Computed values

vacancy-ordered double perovskite cesium platinum iodide (under biaxial strain of +0.75% in the (111) plane) was studied in HSE06@PBE, where its calculated smallest direct gap equals 1.333 eV. As measured, unstrained Cs2PtI6 (Fm-3m) has a band gap of 1.3 eV (powder, experimental gap).